1. hexagonal ScAs (space group #194), starting prototype: wurtzite: PBE calculated band gap 0.00 eV [measured: ScAs (Fm-3m): band gap 0 eV (metallic, no gap)]
2. Li4CaSe2I2 (space group P4/mmm): HSE06@PBE calculated band gap 3.60 eV